With DFT (PBE), we obtain for In2Al2SbAs2P (Pmm2, orthorhombic) ((1,1) superlattice) a volume per atom of 27.1 Å^3/atom.
Calculations on Al2InGaP2As2 (R3m) (1 + 1 superlattice) with DFT (PBE) yield a volume per atom of 23.6 Å^3/atom.
Measurements on Hf (P63/mmc) find a volume of 22.38 Å³/atom (diffraction). With SCAN, we obtain for hcp Hf a volume per atom of 21.5 Å^3/atom.
Calculations on rock-salt MgSe (Fm-3m) with PET-OMAD-S (machine-learned potential) yield a volume per atom of 20.2 Å^3/atom.
Calculations on ordered In0.5Ga0.5P (Pmc21, orthorhombic) ((1,1) superlattice) with DFT (LDA) yield a volume per atom of 22.2 Å^3/atom.
Calculations on Ge2SnSiO8 (P1, triclinic) ((2,2) superlattice) with RPBE yield a volume per atom of 16.6 Å^3/atom.
With Stillinger-Weber (force field), we obtain for ordered CdS0.5Se0.5 (P-4m2, tetragonal) a volume per atom of 26.2 Å^3/atom.
With PBE+D3(BJ), we obtain for NbSSe (Cm, monoclinic) a volume per atom of 19.8 Å^3/atom.
With DFT (LDA), we obtain for WMoSe2Te2 (P3m1, trigonal) a volume per atom of 21.4 Å^3/atom.
With MACE-MPA-0 (machine-learned potential), we obtain for CoPt2Cu3 (P3m1, trigonal) a volume per atom of 13.4 Å^3/atom.
As measured, CdAl2S4 (I-4) has a volume of 22.82 Å³/atom (diffraction). With SevenNet-0 (machine-learned potential), we obtain for defect chalcopyrite CdAl2S4 (I-4) a volume per atom of 23.4 Å^3/atom.
Calculations on InGaNAs (P3m1, trigonal) with WC yield a volume per atom of 19.3 Å^3/atom.
With DFT (PBE), we obtain for Sc2TaNbAuAg (Cm, monoclinic) ((2,2) superlattice) a volume per atom of 19.3 Å^3/atom.
With PET-OMat-S (machine-learned potential), we obtain for Cd2Hg2S3Se (Amm2, orthorhombic) ((1,1) superlattice) a volume per atom of 27.5 Å^3/atom.
With DFT (LDA), we obtain for ordered Hf0.5Ti0.5N (P-6m2, hexagonal) a volume per atom of 10.2 Å^3/atom.
Calculations on CeYCu2Zn2P4 (Pc, monoclinic) ((2,2) superlattice) with PET-OMat-S (machine-learned potential) yield a volume per atom of 18.2 Å^3/atom.